{"compound": "Mn3Ge", "space_group": "P63/mmc", "method": "DFT (PBEsol)", "density of states within about 0.2 eV of the Fermi level [states/eV per atom]": 1.262, "spin polarisation near the Fermi level [%]": 51.67, "largest spin moment on one atom [μB]": 1.470, "experiment": "ordered moment = 2.2 μB (hexagonal, breathing kagome, for Mn, 10 K, polarized neutron diffraction)"}